When α-gallia is calculated with DFT (r2SCAN), the mean linear thermal expansion (100 K) is 2.3 ppm/K, the mean linear thermal expansion (200 K) is 5.3 ppm/K, the mean linear thermal expansion (300 K) is 7.0 ppm/K, the mean linear thermal expansion (400 K) is 7.9 ppm/K, the mean linear thermal expansion (500 K) is 8.4 ppm/K and the mean linear thermal expansion (700 K) is 8.9 ppm/K. As measured, Ga2O3 (R-3c) has a linear thermal expansion coefficient of 9.347 10⁻⁶/K (along c, 273 K, constant).

We ran DFT (r2SCAN) on cubic gallium(III) phosphide and found that its mean linear thermal expansion (1000 K) is 6.3 ppm/K and its mean linear thermal expansion (1300 K) is 6.4 ppm/K.

When W [Im-3m] is calculated with DFT (r2SCAN), the mean linear thermal expansion (1000 K) is 4.4 ppm/K and the mean linear thermal expansion (1300 K) is 4.5 ppm/K.

We ran DFT (r2SCAN) on IrCa4O6 [R-3c] and found that its mean linear thermal expansion (1000 K) is 14.6 ppm/K.

When alpha-zirconium is calculated with DFT (r2SCAN), the mean linear thermal expansion (1000 K) is 6.5 ppm/K and the mean linear thermal expansion (1300 K) is 6.6 ppm/K.

When rock-salt zirconium mononitride is calculated with DFT (r2SCAN), the mean linear thermal expansion (100 K) is 2.7 ppm/K, the mean linear thermal expansion (200 K) is 5.4 ppm/K, the mean linear thermal expansion (300 K) is 6.7 ppm/K, the mean linear thermal expansion (400 K) is 7.4 ppm/K, the mean linear thermal expansion (500 K) is 7.7 ppm/K and the mean linear thermal expansion (700 K) is 8.1 ppm/K. When it is measured, the linear thermal expansion coefficient is 7.2 10⁻⁶/K (cubic, 293 to 1273 K).

We ran DFT (r2SCAN) on Al7GaO12 [R-3] and found that its mean linear thermal expansion (100 K) is 1.0 ppm/K, its mean linear thermal expansion (200 K) is 3.8 ppm/K, its mean linear thermal expansion (300 K) is 5.7 ppm/K, its mean linear thermal expansion (400 K) is 6.8 ppm/K, its mean linear thermal expansion (500 K) is 7.5 ppm/K and its mean linear thermal expansion (700 K) is 8.1 ppm/K.

When Pd4Se [P-42_1c] is calculated with DFT (r2SCAN), the mean linear thermal expansion (100 K) is 11.2 ppm/K, the mean linear thermal expansion (200 K) is 13.9 ppm/K, the mean linear thermal expansion (300 K) is 14.6 ppm/K, the mean linear thermal expansion (400 K) is 14.9 ppm/K, the mean linear thermal expansion (500 K) is 15.0 ppm/K and the mean linear thermal expansion (700 K) is 15.2 ppm/K.

When CaAg2 [Imma] is calculated with DFT (r2SCAN), the mean linear thermal expansion (100 K) is 14.3 ppm/K, the mean linear thermal expansion (200 K) is 17.3 ppm/K, the mean linear thermal expansion (300 K) is 18.0 ppm/K, the mean linear thermal expansion (400 K) is 18.3 ppm/K, the mean linear thermal expansion (500 K) is 18.4 ppm/K and the mean linear thermal expansion (700 K) is 18.6 ppm/K.

When ZnCd3Se4 [P-43m] is calculated with r2SCAN+rVV10, the mean linear thermal expansion (100 K) is 1.5 ppm/K, the mean linear thermal expansion (200 K) is 4.1 ppm/K, the mean linear thermal expansion (300 K) is 4.7 ppm/K, the mean linear thermal expansion (400 K) is 4.9 ppm/K, the mean linear thermal expansion (500 K) is 5.0 ppm/K and the mean linear thermal expansion (700 K) is 5.1 ppm/K.

We ran DFT (r2SCAN) on Ir7Sc4Ge6 [Im-3m] and found that its mean linear thermal expansion (100 K) is 5.7 ppm/K, its mean linear thermal expansion (200 K) is 7.9 ppm/K, its mean linear thermal expansion (300 K) is 8.5 ppm/K, its mean linear thermal expansion (400 K) is 8.7 ppm/K, its mean linear thermal expansion (500 K) is 8.8 ppm/K and its mean linear thermal expansion (700 K) is 8.9 ppm/K.

When AlCuTeSe [Cc] is calculated with DFT (r2SCAN), the mean linear thermal expansion (200 K) is 8.9 ppm/K, the mean linear thermal expansion (300 K) is 9.8 ppm/K, the mean linear thermal expansion (400 K) is 10.2 ppm/K, the mean linear thermal expansion (500 K) is 10.4 ppm/K, the mean linear thermal expansion (700 K) is 10.6 ppm/K and the mean linear thermal expansion (1000 K) is 10.6 ppm/K.

We ran DFT (r2SCAN) on VTi3C4 [Cmmm] and found that its mean linear thermal expansion (100 K) is 2.2 ppm/K, its mean linear thermal expansion (200 K) is 5.1 ppm/K, its mean linear thermal expansion (300 K) is 6.8 ppm/K, its mean linear thermal expansion (400 K) is 7.7 ppm/K, its mean linear thermal expansion (500 K) is 8.2 ppm/K and its mean linear thermal expansion (700 K) is 8.7 ppm/K.

We ran r2SCAN+U on Mo2Gd2O7 [I4_1/a] and found that its mean linear thermal expansion (100 K) is 5.4 ppm/K, its mean linear thermal expansion (200 K) is 7.9 ppm/K, its mean linear thermal expansion (300 K) is 9.2 ppm/K, its mean linear thermal expansion (400 K) is 9.8 ppm/K, its mean linear thermal expansion (500 K) is 10.2 ppm/K and its mean linear thermal expansion (700 K) is 10.5 ppm/K.

When Ga7Ni3 [Im-3m] is calculated with DFT (r2SCAN), the mean linear thermal expansion (100 K) is 9.0 ppm/K, the mean linear thermal expansion (200 K) is 12.5 ppm/K, the mean linear thermal expansion (300 K) is 13.5 ppm/K, the mean linear thermal expansion (400 K) is 13.8 ppm/K, the mean linear thermal expansion (500 K) is 14.0 ppm/K and the mean linear thermal expansion (700 K) is 14.1 ppm/K.

We ran r2SCAN+rVV10 on CuIn2AsTe2 [I-4m2] and found that its mean linear thermal expansion (1000 K) is 7.6 ppm/K and its mean linear thermal expansion (1300 K) is 7.7 ppm/K.

When SiO2 (silicon dioxide) [C222_1] is calculated with DFT (r2SCAN), the mean linear thermal expansion (1300 K) is 2.0 ppm/K.

When SrN2 [I4/mmm] is calculated with DFT (r2SCAN), the mean linear thermal expansion (100 K) is 9.8 ppm/K, the mean linear thermal expansion (200 K) is 16.0 ppm/K, the mean linear thermal expansion (300 K) is 17.9 ppm/K, the mean linear thermal expansion (400 K) is 18.6 ppm/K, the mean linear thermal expansion (500 K) is 19.0 ppm/K and the mean linear thermal expansion (700 K) is 19.2 ppm/K.

We ran DFT (r2SCAN) on Ti2Ge3Si [Pmma] and found that its mean linear thermal expansion (100 K) is 5.7 ppm/K, its mean linear thermal expansion (200 K) is 9.6 ppm/K, its mean linear thermal expansion (300 K) is 10.8 ppm/K, its mean linear thermal expansion (400 K) is 11.3 ppm/K, its mean linear thermal expansion (500 K) is 11.5 ppm/K and its mean linear thermal expansion (700 K) is 11.7 ppm/K.

When Ti2GaC MAX phase [P63/mmc] is calculated with DFT (r2SCAN), the mean linear thermal expansion (100 K) is 3.8 ppm/K, the mean linear thermal expansion (200 K) is 6.3 ppm/K, the mean linear thermal expansion (300 K) is 7.5 ppm/K, the mean linear thermal expansion (400 K) is 8.0 ppm/K, the mean linear thermal expansion (500 K) is 8.4 ppm/K and the mean linear thermal expansion (700 K) is 8.7 ppm/K.

When Sc2Ni2Sn [P4/mbm] is calculated with DFT (r2SCAN), the mean linear thermal expansion (100 K) is 8.8 ppm/K, the mean linear thermal expansion (200 K) is 12.1 ppm/K, the mean linear thermal expansion (300 K) is 12.9 ppm/K, the mean linear thermal expansion (400 K) is 13.2 ppm/K, the mean linear thermal expansion (500 K) is 13.4 ppm/K and the mean linear thermal expansion (700 K) is 13.5 ppm/K.

We ran DFT (r2SCAN) on Ni3PdSi4 [P21/m] and found that its mean linear thermal expansion (100 K) is 4.7 ppm/K, its mean linear thermal expansion (200 K) is 8.5 ppm/K, its mean linear thermal expansion (300 K) is 9.8 ppm/K, its mean linear thermal expansion (400 K) is 10.4 ppm/K, its mean linear thermal expansion (500 K) is 10.7 ppm/K and its mean linear thermal expansion (700 K) is 11.0 ppm/K.

When CaN2 (calcium diazenide) [I4/mmm] is calculated with DFT (r2SCAN), the mean linear thermal expansion (100 K) is 9.3 ppm/K, the mean linear thermal expansion (200 K) is 17.2 ppm/K, the mean linear thermal expansion (300 K) is 19.6 ppm/K, the mean linear thermal expansion (400 K) is 21.0 ppm/K, the mean linear thermal expansion (500 K) is 21.0 ppm/K and the mean linear thermal expansion (700 K) is 21.0 ppm/K.

We ran DFT (r2SCAN) on HgZn3O4 [Pmn21] and found that its mean linear thermal expansion (1300 K) is 5.5 ppm/K.

We ran DFT (r2SCAN) on ZrGeO4 [I41/a] and found that its mean linear thermal expansion (100 K) is 1.4 ppm/K, its mean linear thermal expansion (200 K) is 3.5 ppm/K, its mean linear thermal expansion (300 K) is 4.8 ppm/K, its mean linear thermal expansion (400 K) is 5.6 ppm/K, its mean linear thermal expansion (500 K) is 6.0 ppm/K and its mean linear thermal expansion (700 K) is 6.4 ppm/K.

We ran DFT (r2SCAN) on TiAl3 (titanium trialuminide) [I4/mmm] and found that its mean linear thermal expansion (100 K) is 4.3 ppm/K, its mean linear thermal expansion (200 K) is 8.8 ppm/K, its mean linear thermal expansion (300 K) is 10.3 ppm/K, its mean linear thermal expansion (400 K) is 11.0 ppm/K, its mean linear thermal expansion (500 K) is 11.3 ppm/K and its mean linear thermal expansion (700 K) is 11.6 ppm/K.

When Mo2SeS3 [P3m1] is calculated with r2SCAN+rVV10, the mean linear thermal expansion (1000 K) is 8.3 ppm/K and the mean linear thermal expansion (1300 K) is 8.3 ppm/K.

When tau-boride Co20Ti3B6 is calculated with DFT (r2SCAN), the mean linear thermal expansion (100 K) is 4.1 ppm/K, the mean linear thermal expansion (200 K) is 7.7 ppm/K, the mean linear thermal expansion (300 K) is 9.2 ppm/K, the mean linear thermal expansion (400 K) is 9.9 ppm/K, the mean linear thermal expansion (500 K) is 10.2 ppm/K and the mean linear thermal expansion (700 K) is 10.5 ppm/K.

We ran DFT (r2SCAN) on BaZnAsF [P4/nmm] and found that its mean linear thermal expansion (1000 K) is 17.0 ppm/K.

When Al8ZrC7 [R-3m] is calculated with DFT (r2SCAN), the mean linear thermal expansion (100 K) is 1.8 ppm/K, the mean linear thermal expansion (200 K) is 4.2 ppm/K, the mean linear thermal expansion (300 K) is 5.9 ppm/K, the mean linear thermal expansion (400 K) is 6.9 ppm/K, the mean linear thermal expansion (500 K) is 7.4 ppm/K and the mean linear thermal expansion (700 K) is 8.0 ppm/K.

We ran DFT (r2SCAN) on rock-salt calcium sulphide [Fm-3m] and found that its mean linear thermal expansion (100 K) is 7.2 ppm/K, its mean linear thermal expansion (200 K) is 11.9 ppm/K, its mean linear thermal expansion (300 K) is 13.2 ppm/K, its mean linear thermal expansion (400 K) is 13.7 ppm/K, its mean linear thermal expansion (500 K) is 14.0 ppm/K and its mean linear thermal expansion (700 K) is 14.2 ppm/K. In experiments on CaS (Fm-3m), the linear thermal expansion coefficient is 17 10⁻⁶/K (rock salt, 298 K).

When TaTi7C8 [Fm-3m] is calculated with DFT (r2SCAN), the mean linear thermal expansion (1000 K) is 7.9 ppm/K and the mean linear thermal expansion (1300 K) is 8.1 ppm/K.